Simulation summary

According to DFT (r2SCAN), Bi₂Au₃Rb₃ (R3̄m) has a volume of 34.5 Å³ per atom.

At the r2SCAN+rVV10 level, AgPdSb (F4̄3m) shows a net moment of 0.00 μB per atom.

At the the Bethe-Salpeter equation (on r2SCAN's bands, from G0W0's gap) level, CaSrNF (F4̄3m) (gap: G0W0) shows a calculated photon energy of the first bright exciton (counted from G0W0's gap) of 2.76 eV.

At the r2SCAN, of the electrons alone, at long wavelengths level, ZnS₂C₂N₂ (Fdd2) shows a refractive index of 1.541 and a birefringence of 0.244.

In experiments on BiBO3 (P21/c), the volume is 13.07 Å³/atom (diffraction). According to DFT (r2SCAN), BiBO₃ (bismuth orthoborate) (R3m) has a volume of 12.4 Å³ per atom.

At the DFT (r2SCAN) level, MgCs₂F₄ (I4/mmm) shows a volume of 18.4 Å³ per atom.

According to DFT (r2SCAN), Be2As2Te (P2221) has an energy of formation of -0.22 eV per atom.

According to DFT (r2SCAN), AlB₂P₃O₁₂ (P1) has a calculated band gap of 7.12 eV.

At the r2SCAN+rVV10 level, KAgI₂ (potassium diiodoargentate) (C2/c) shows a density of 4.39 g/cm³, an energy above competing phases of 33 meV/atom and a cohesive energy of 2.70 eV/atom.

According to r2SCAN+rVV10, Cs3VTe2S2 (Fmm2) (remark: without LO-TO splitting) has a top optical phonon of 499 cm⁻¹.

Measurements on MgCl2 (R-3m) find a band gap of 9.2 eV and a density of 2.316 g/cm³ (293 K). According to hybrid DFT (HSE06), MgCl2 (Pnma) has a calculated least direct gap of 6.61 eV and a density of 2.31 g/cm³.

According to r2SCAN+rVV10, IrSBr (Pmmn) has an energy of formation of -0.43 eV per atom.

At the DFT (r2SCAN) level, Li2ZnIn2 (I41/amd) shows an energy of formation of -0.26 eV per atom.

According to r2SCAN, for the best-conducting or the mean polarisation, Mo₅Nb (P3̄m1) (wavelength: 633, thickness: 10) (remark: above a zero of ε1 at 1.99 eV that is too damped to count) has an energy of the lowest plasmon for the best-conducting or the mean polarisation of 11.19 eV.

According to HSE06, of the electrons alone, at long wavelengths, PbRa₂F₆ (Imm2) has a birefringence of 0.006 and a refractive index of 1.561.

At the r2SCAN+rVV10 level, KCu4P2 (P63/mmc) shows a difference between the highest and the lowest plasma frequency of 4.79 eV.